Computed values

formula	symmetry	system	functional	remark	result	experimental value
orthorhombic Ti-Ta-Ru-Al compound Ti2Ta2Ru5Al	Amm2	-1% [001] uniaxial strain	MACE-MPA-0 (machine-learned potential)	-	energy relative to the unstrained cell 1.184 meV/atom; uniaxial stress, positive in tension -2.548 GPa	-
monoclinic Mo2SbS2	P2_1/m	(001) in-plane biaxial strain of -3%	WC	-	density of states within about 0.2 eV of the Fermi level 0.331 states/eV per atom	-
SrMnO3	I4/mcm	-	PET-OMat-S (machine-learned potential)	-	volume 12 Å³/atom	SrMnO3 (P63/mmc): volume = 11.64 Å³/atom (diffraction)
trigonal Mo2Se3Te	P3m1	-	PBE+D3(BJ)	-	mean electron effective mass 0.51 m_e	-
rhombohedral Ga5PAs4	R3m	-	DFT-LDA	-	volume 22 Å³/atom	-
orthorhombic cesium lutetium titanium oxide CsLuTi2O6	Amm2	pressurized to 3 GPa	HSE06 hybrid DFT	-	calculated smallest direct gap 4.408 eV	-
trigonal tungsten rhenium oxide W2ReO9	P-3m1	-	MACE-MPA-0 (machine-learned potential)	-	elastic constant C44 183.7 GPa; Poisson's ratio (Hill average) 0.270; longitudinal speed of sound in a polycrystal 7.179 km/s; transverse speed of sound in a polycrystal 4.029 km/s; elastic Debye temperature 552.3 K	-
tetragonal Mg-Gd-Ni compound MgGd2Ni2	P4/mbm	-	PBE+U	-	net magnetic moment 2.9 μB/atom	-
rhombohedral palladium gallium bismuth sulfide Pd3GaBiS2	R-3m	(10-10) in-plane biaxial strain of -3%	DFT (PBE)	-	density of states within about 0.2 eV of the Fermi level 0.425 states/eV per atom; energy relative to the unstrained cell 10.97 meV/atom; mean in-plane stress, positive in tension -2.983 GPa	-
monoclinic indium gallium sulfide InGaS3	Cm	(010) in-plane biaxial strain of -0.75%	DFT-LDA	-	longest distance from S to its first shell of neighbours 2.669 Å; strain normal to the (010) plane 0.475 %	-
tetragonal magnesium manganese sulfide MgMnS2	P-4m2	-	DFT-LDA	-	net magnetic moment 0.0 μB/atom	-
tetragonal molybdenum niobium nitride MoNbN2	P4/mmm	-	DFT (PBEsol)	-	volume 10 Å³/atom	-
tetragonal bismuth ruthenium aluminum oxide Bi2RuAlO6	P4/mmm	pressurized to 8 GPa	PBE+U	-	net magnetic moment 0.1 μB/atom	-
mercury zinc iodide HgZnI4	-	2D sheet	DFT (PBE)	doubtful: it relaxed to a cell whose proportions differ from the given one's by over 8%	electron affinity 4.2 eV	-
monoclinic SnSSe	C2/m	-	r2SCAN+D3(BJ)	-	lattice constant a 13.80 Å; lattice constant b 3.744 Å; lattice constant c 6.471 Å; density 5.127 g/cm³; mean distance to the nearest neighbour 2.620 Å; β of the conventional cell 117.1 °	-
Ga4Sb3P	P-43m	on the lattice of In4Sb3P	DFT (PBEsol)	without LO-TO splitting	highest zone-center phonon frequency 219 cm-1	-